Calculations on lanthanum palladium aluminum silicide (LaPd2Al4Si) (P4/nmm) with r²SCAN yield a L* value of 74, an a* coordinate in CIELAB color space of 0.00, a b* of -1 and a chroma in the CIE L*a*b* colour space of 1.
Calculations on the Mg-Bi compound MgBi2 (I4/mmm) with r2SCAN+rVV10 yield a plasma frequency ωp of 7.31 eV, an RMS Fermi velocity of 11.9 ×10⁵ m/s, an interconnect figure of merit ρλ of 11.4 ×10⁻¹⁶ Ω m², a lowest Drude plasma frequency of 4.34 eV, a Drude plasma energy (maximum over directions) of 8.41 eV and a ρλ product along the best axis of 8.75 ×10⁻¹⁶ Ω m².
With r²SCAN, we obtain for the Nb-Zn compound Nb7Zn6 (R-3m) a Bader volume averaged over Nb sites of 17.1 Å3 and a Bader volume averaged over Zn sites of 14.6 Å3.
With r²SCAN, we obtain for the Ca-Pt-Ga-Al compound CaPtGaAl2 (I4mm) an orbital-resolved DOS at EF for Ca 3d (eV⁻¹ per Ca atom) of 0.31, an orbital-resolved DOS at EF for Pt 5d (eV⁻¹ per Pt atom) of 0.21, an orbital-resolved DOS at EF for Ga 4s (eV⁻¹ per Ga atom) of 0.035, an orbital-resolved DOS at EF for Ga 4p (eV⁻¹ per Ga atom) of 0.43 and an orbital-resolved DOS at EF for Al 3p (eV⁻¹ per Al atom) of 0.31.
Calculations on the Zr-Ti-Cu compound ZrTi2Cu (Immm) with r²SCAN yield a formation energy of 0.01 eV atom⁻¹.
Calculations on manganese antimonide (MnSb) (Pmma) with r²SCAN yield a C11 of 116 GPa, a C12 of 18.0 GPa, a C13 of 21.4 GPa, a C22 of 80.6 GPa, a C23 of 33.5 GPa and a C33 of 60.2 GPa.
Calculations on UGe3S6 (P21/m) with r2SCAN+rVV10 yield a total magnetic moment per atom of 0.20 μB/atom.
Calculations on Cu2Fe3O24P6V (P1) with r2SCAN+U shifted to the HSE06 gap yield a 589 nm refractive index for polarization 51° off the c-axis of 1.98, an index of refraction at 49° to the a-axis for a wavelength of 589 nm of 2.09 and a 589 nm refractive index along an indicatrix axis inclined at 31° to b of 2.16.
Calculations on the Hf-Zr-Zn compound Hf2ZrZn9 (R-3m) with r²SCAN yield a formation energy of -0.27 eV atom⁻¹.
With r²SCAN, we obtain for calcium gallium iridium oxide (Ca2GaIrO6) (C2/m) a band gap pressure coefficient of -4.7 meV/GPa, a computed dE_g/d ln V of 0.86 eV, a computed derivative of the smallest direct gap with respect to ln V of 0.69 eV, a d ln M/d ln V of 0.28 and a bulk modulus of elasticity of 182 GPa.
Calculations on the Y-Zn-Al compound Y2Zn5Al (Cmcm) with r²SCAN yield a ρλ figure of merit along the worst transport axis of 30.1 ×10⁻¹⁶ Ω m².
With r²SCAN, we obtain for Ag2F12Hf3O (R-3m) a main component Vzz of the EFG tensor at Hf of -17.2 ×10²¹ V/m², a Hf quadrupolar asymmetry parameter ηQ of 0.64, an abs(CQ) for Hf of 1404 MHz, a highest nuclear quadrupole resonance frequency of hafnium of 288 MHz, a main component Vzz of the EFG tensor at O of -0.067 ×10²¹ V/m² and an O quadrupolar asymmetry parameter ηQ of 0.00.
Calculations on Ca4ScZn5 (P4/mmm) with r²SCAN yield a cell volume per atom of 23.0 Å3/atom.
With r²SCAN, we obtain for Pa3Ru2RhGa3 (P-62m) a cell volume per atom of 18.7 Å3/atom.
With r²SCAN, we obtain for the Co-Ni-Rh compound CoNiRh (P2_1/m) a saturation magnetisation μ_0M_s of 1.19 T and a spin polarization P at the Fermi energy of -61 %.
With r²SCAN, we obtain for the Ba-Ca-Al compound BaCa2Al (P4mm) a μ_Ba of 0.03 μ_B and a μ_Al of -0.03 μ_B.
Calculations on AsSc4Se4 (I4/m) with r²SCAN yield a 450 nm reflectance of 31 %, a 550 nm reflectance of 35 %, a 633 nm reflectance of 30 % and a 650 nm reflectance of 31 %.
With r²SCAN, we obtain for Zr5Sn2Si2 (Cmce) a Re εr at 633 nm wavelength of 4.3 and an imaginary permittivity ε″ at 633 nm of 16.
Calculations on AlPO4 (C2) with r²SCAN yield a C46 of 0.6 GPa.
Calculations on bismuth gold selenide (BiAuSe2) (R-3m) with r2SCAN shifted to the HSE06 gap+SOC yield a computed onset energy in excess of the band gap Eg of 0.64 eV, an energy at which direct absorption first reaches 10 per micrometre of 1.80 eV, a linear absorption coefficient (direct transitions, 589 nm) of 21 per μm and a photovoltaic efficiency limit of a 0.5 μm film from direct optical transitions of 12.7 %.
With r²SCAN, we obtain for the Zr-Ti-Al compound Zr2TiAl3 (P6_3/mmc) a bare conduction-electron plasma energy Ep of 2.29 eV, a lowest bare plasma energy over all polarisations of 1.99 eV, an energy of the lowest plasmon mode of 16.35 eV, a total solar absorptance of an opaque surface of 43 %, a visible light transmittance of a 10 nm film of 23 % and a width of the hyperbolic region of 0.00 eV.
Calculations on lithium magnesium nickel oxide (Li3MgNi3O8) (P1) with r2SCAN+U shifted to the HSE06 gap yield an index of refraction at 589 nm for light polarized almost perpendicular to the ac-plane of 2.47, a refractive index (589 nm, nearly ⊥ ab plane) of 2.84 and an index of refraction at 3° to the a-axis for a wavelength of 589 nm of 2.89.
With r²SCAN, we obtain for La2Rh4Sn3Ge (P-4m2) a width of the hyperbolic region of 0.00 eV and a mean interband ε″ (800–2500 nm) of 38.
With r²SCAN, we obtain for the Cr-Ru-Ir-Al compound CrRuIrAl (F-43m) a first-neighbor distance r(Cr–Ir) of 2.59 Å, a first-neighbor distance r(Cr–Ru) of 2.59 Å and a first-neighbor distance r(Ru–Al) of 2.59 Å.
Experiment gives C9H10N2O (P-1) a volume of 9.96 Å³/atom (diffraction). With r2SCAN+rVV10, we obtain for C9H10N2O (P-1) a cell volume per atom of 8.5 Å3/atom.
With r2SCAN+rVV10, we obtain for chromium ruthenium antimonide (CrRuSb6) (C2/m) a Cr 3d PDOS per atom integrated over occupied states of 5.0, a centroid of the occupied Cr 3d PDOS (EF = 0) of -1.62 eV, a Ru 4d PDOS per atom integrated over occupied states of 7.6, a centroid of the occupied Ru 4d PDOS (EF = 0) of -1.79 eV, a Sb 5s PDOS per atom integrated over occupied states of 1.7 and a centroid of the occupied Sb 5s PDOS (EF = 0) of -8.93 eV.
With r2SCAN+rVV10, we obtain for IrNb3S8 (C2/c) (remark: metallic, and in good metals electrons carry most of the heat) a K/G of 1.55, a longitudinal elastic wave velocity (vl) of 4.04 km/s, a shear-wave speed cs of 2.38 km/s, an average sound speed v_avg of 2.64 km/s, a Debye temperature (ΘD) of 293 K and a minimum phonon thermal conductivity of 0.68 W/m·K.
Calculations on the La-Cu-Ga compound LaCu4Ga (F-43m) with HSE yield a computed energy gap of 0.30 eV.
With r²SCAN, we obtain for F7Rb3Se (P4/mbm) a me* of 3.80 m₀.
Calculations on the Y-Rh-Zn compound Y3Rh3Zn (Cmcm) with r²SCAN yield a 450 nm reflectance of 49 %, a 550 nm reflectance of 49 %, a 633 nm reflectance of 55 % and a 650 nm reflectance of 56 %.
With r2SCAN+SOC, we obtain for C3H12Li2N6O7S (C2/c) a valence-band spin splitting of 0.00 meV, a linear-in-k valence-band spin-splitting parameter of 0.00 eV Å, a CB spin splitting of 0.00 meV and a SOC-induced spin-splitting parameter α (conduction band) of 0.00 eV Å.
With r²SCAN, we obtain for Li5TcO5 (C2/m) a highest spin moment in any atom-centred sphere of 1.02 μ_B.